First-principles data

When Ba4Ca2HfO8 (space group I4/mmm) is calculated with MACE-MPA-0 (machine-learned potential), the volume is 19.6 Å^3/atom.
When Y3Hg2Ga (space group P4/mmm) is calculated with rev-vdW-DF2, the volume is 24.5 Å^3/atom.
We ran HISS+SOC on Hg4SSe2Te (space group P-4m2) and found that its volume is 29.0 Å^3/atom.
Experiment gives unstrained KNaMg2Si4O10F2 (C2/m) a volume of 12.02 Å³/atom (diffraction). When KNaMg2Si4O10F2 (space group C2/m) (-1.5% uniaxial strain along [100]) is calculated with r2SCAN, the volume is 12.0 Å^3/atom.